formula & symmetry & case & method & remark & highest Γ-point phonon frequency [cm-1] & experiment \\
\hline
TiOsIrIn & F-43m & - & r2SCAN meta-GGA & without LO-TO splitting & 224 & - \\
NiAs-type AlAs & P63/mmc & -1% uniaxial strain along [0001] & BEEF-vdW & without LO-TO splitting & 397 & unstrained AlAs (zinc blende, F-43m): highest zone-centre phonon = 363 cm⁻¹ (Raman) \\
BaPbI & R-3m & +1% uniaxial strain along [11-20] & MACE-MPA-0+D3(BJ) (machine-learned potential) & without LO-TO splitting & 114 & - \\
YAgSe$_{2}$ & Pmm2 & - & SevenNet-l3i5 (machine-learned potential) & without LO-TO splitting & 181 & - \\
Y$_{3}$InN & Pm-3m & +1.5% biaxial strain in the (001) plane & BEEF-vdW & without LO-TO splitting & 402 & - \\
Be$_{2}$Hg$_{5}$Te$_{7}$ & R3m & - & DFT (PBEsol) & without LO-TO splitting & 479 & - \\
BaSn$_{2}$O$_{3}$ & C2/c & - & SevenNet-l3i5 (machine-learned potential) & without LO-TO splitting & 477 & - \\
SrGeAs$_{2}$O$_{8}$ & C2/m & on the lattice of BaGeAs2O8 & r2SCAN meta-GGA & without LO-TO splitting & 927 & - \\
MgYZnGa & F-43m & on the lattice of MgYAuGa & PET-MAD-S 1.6 (machine-learned potential) & without LO-TO splitting & 202 & - \\
HfZrSe$_{3}$Te & P3m1 & -1.5% uniaxial strain along [1-100] & rVV10 & without LO-TO splitting & 239 & - \\
BaSe$_{2}$S & P-42$_{1}$m & -3% uniaxial strain along [100], other dimensions held & HISS & without LO-TO splitting & 421 & - \\
YZn$_{2}$Ga & Amm2 & - & DFT (PBEsol) & without LO-TO splitting & 225 & - \\
ordered Sn$_{0.4}$Si$_{0.6}$ & Cm & on the lattice of Ge2Si3 & DFT (PBEsol) & without LO-TO splitting & 586 & - \\
Co$_{7}$Ag & Fm-3m & on the lattice of Co7Cu & EAM (force field) & without LO-TO splitting & 350 & - \\
Ag$_{2}$CdVTe$_{4}$ & I-42m & -1.5% uniaxial strain along [001] & DFT (PBEsol) & without LO-TO splitting & 273 & - \\
ordered Cd$_{0.5}$Hg$_{0.5}$S & I-42d & - & optB88-vdW & without LO-TO splitting & 285 & - \\